Simulation summary

When BaCuB2O5 (C2) is calculated with PBE0, the high-frequency dielectric constant ε∞ is 2.90.

When bismuth iron molybdate (C2/c) is calculated with B3LYP, the high-frequency dielectric constant ε∞ is 4.91.

We ran r²SCAN on BiSbTeSe2 (R3m) and found that its high-frequency dielectric constant ε∞ is 18.4. Experiment gives BiSbTeSe2 (alloy, R-3m) an electronic permittivity of 35 (in the basal plane, infrared reflectance and interference fringes).

We ran BLYP on olivine lithium magnesium phosphate and found that its high-frequency dielectric constant ε∞ is 2.64.

We ran B3LYP on rutile manganese difluoride and found that its high-frequency dielectric constant ε∞ is 2.31. In the lab, it shows an electronic permittivity of 2.25 (rutile, single crystal, along c, infrared reflectivity).

When zinc-blende AlP (F-43m) (on the r2SCAN structure) is calculated with r2SCAN with independent particles and G0W0's gap, the high-frequency dielectric constant ε∞ is 7.04. Experimentally, it has an electronic permittivity of 7.5 (300 K).

When HoFeO3 (Pnma) is calculated with PBE, the high-frequency dielectric constant ε∞ is 11.8.

We ran PBE0 on c-boron phosphide and found that its high-frequency dielectric constant ε∞ is 8.26. Experiment gives it an electronic permittivity of 8.2 (zinc-blende).

We ran r2SCANh on Bi4Si3O12 (I-43d) and found that its high-frequency dielectric constant ε∞ is 3.75.

We ran PBEsol on cubic potassium trifluorozincate (r2SCAN-optimized structure) (remark: on the structure from r²SCAN) and found that its high-frequency dielectric constant ε∞ is 2.43. In experiments on it, the electronic permittivity is 2.17 (single crystal, infrared reflectivity at room temperature).

We ran r2SCAN0 on CsCl-type CsI (Pm-3m) and found that its high-frequency dielectric constant ε∞ is 2.98. Experimentally, CsI (Pm-3m) has an electronic permittivity of 3 (mid-infrared, as embedding medium).

When scheelite-type europium(II) tungstate is calculated with HSE06+D3 (remark: D3 may have made this false), the high-frequency dielectric constant ε∞ is 3.92. As measured, it has an electronic permittivity of 3.24 (scheelite type).

When samarium niobate (C2/c) is calculated with revPBE+D3, the high-frequency dielectric constant ε∞ is 4.74.

We ran r2SCAN with independent particles and HSE06's gap on cubic scandium(III) oxide (Ia-3) (r2SCAN-optimized structure) and found that its high-frequency dielectric constant ε∞ is 3.91. When it is measured, the electronic permittivity is 4 (square of refractive index).

When chalcopyrite ZnSiP2 (I-42d) is calculated with r²SCAN, the high-frequency dielectric constant ε∞ is 9.38. Experimentally, it has an electronic permittivity of 9.26 (in the basal plane, 300 K, infrared reflectivity).

We ran PBEsol on rock-salt calcium sulphide (Fm-3m) and found that its high-frequency dielectric constant ε∞ is 5.21.